formula & symmetry & system & measured & functional & remark & result \\
\hline
SnO2 & I41/amd & on the lattice of TiO2 & SnO2 (P42/mnm): band gap 3.5 eV (n-type electrode) & GW (G₀W₀@PBE) & - & calculated smallest valence-to-conduction band gap at the same k-point 6.396 eV \\
NbMoSeTe3 & P3m1 & - & - & DFT-r2SCAN & doubtful: it includes the strain energy of another functional's geometry & formation energy from the elements -0.49 eV atom⁻¹ \\
AlInPSb & P3m1, #156 & on the lattice of GaAlPSb & - & MACE-MPA-0 (machine-learned potential) & - & lowest optical phonon frequency at Γ (imaginary shown as negative) 53.83 1/cm \\
Al$_{4}$NAs$_{2}$Sb & Pmm2, #25 & - & - & PET-OMAD-S (machine-learned potential) & - & formation energy from the elements -0.33 eV atom⁻¹ \\
In2Cu & P4/mmm & at 20 GPa & - & DFT (LDA) & doubtful: it includes the strain energy of another functional's geometry & enthalpy with the Fm$\bar{3}$m phase taken as zero 124.9 meV atom⁻¹ \\
β-yttrium disilicate & - & +1.5% uniaxial strain along [010] & - & PBE0@PBE & - & calculated smallest valence-to-conduction band gap at the same k-point 7.295 eV \\
niobium & Im$\bar{3}$m, #229 & -0.75% biaxial strain in the (001) plane & unstrained Nb (Im-3m): volume 17.98 Å³/atom (diffraction) & DFT-PBEsol & - & atomic volume 17.4 Å3/atom \\
Ni$_{2}$LiSbO$_{4}$ & P4/nmm, #129 & - & - & PBE+U & - & largest single-site spin moment (m$_{max}$) 1.750 μ_B \\